Simulation summary

optB86b-vdW predicts that a neutral Se vacancy (site 4 of 5) in In5Ga3Se5S3 (P1) (32-atom cell, from the pure elements) (remark: doubtful: it includes the strain energy of another functional's geometry) has a defect formation enthalpy ΔHf of 2.26 eV.
DFT (PBE) gives the (100) TaAs surface (I41md) (3.5 Å film) a surface energy of 1.60 J/m^2.
HSE06@PBE gives a two-dimensional structure of Bi2Te3 (R-3m) (1 layer) a calculated energy gap of 1.49 eV. Measurements on Bi2Te3 (R-3m) find a band gap of 0.1 eV (film, 2 layers, Scanning tunnelling spectroscopy).
PBEsol+D3(BJ) gives Bi2SeS2 (Pm) a hole effective mass (harmonic mean over directions) of 0.265 mₑ.
DFT (PBE) predicts that Ge_Si⁰ in ordered Ge0.75Si0.25 (P-4m2) (32-atom cell, Ge-rich) has a defect formation enthalpy ΔHf of 0.01 eV.
MACE-MPA-0 (machine-learned potential) gives Hf2TiGeO8 (Pmmm) a formation energy per atom of -3.04 eV per atom.
LDA+U gives VCrO2Cl2 (Pmm2) a hole effective mass (harmonic mean over directions) of 2.053 mₑ, a VRH shear modulus G of 32.96 GPa, an E_VRH of 81.86 GPa and a max. atomic spin moment ms of 2.945 μ_B.
PW91 predicts that Pb3Ge2Si (P3m1) has a DOS near EF (about ±0.2 eV) of 0.157 states/eV per atom.